DFT results

DFT-r2SCAN predicts that monoclinic CsKCeI5Br (Cm, monoclinic) ((2,2) superlattice) has a mean atomic volume of 46 Å³ per atom. DFT-r2SCAN predicts that monoclinic RhPtAg (P2/m, monoclinic) ((1,1) superlattice) has a mean atomic volume of 15 Å³ per atom. DFT-PBEsol predicts that tetragonal Ba2Zn (I4/mmm, tetragonal) has a N(E) within ~0.4 eV of E_F of 0.981 states/eV per atom. DFT (LDA) gives tetragonal TiZnMg2 (P4/mmm, tetragonal) a N(E) within ~0.4 eV of E_F of 0.851 states/eV per atom. DFT-r2SCAN predicts that Ba2LiCuAs2 (C2/m) (1 + 1 superlattice) has a hole effective mass (harmonic mean over directions) of 0.427 m_e. DFT-r2SCAN predicts that trigonal AgAuAl2S4 (P3m1, trigonal) ((3,3) superlattice) has a heat of formation of -0.8 eV per atom. DFT-HSE06 predicts that t-ZrO2 has a mean atomic volume of 11 Å³ per atom. Experimentally, it has a volume of 11.16 Å³/atom (diffraction). revTPSS gives monoclinic LaCl2I (P2_1/m, monoclinic) (remark: doubtful) a m_e* of 3.94 m_e.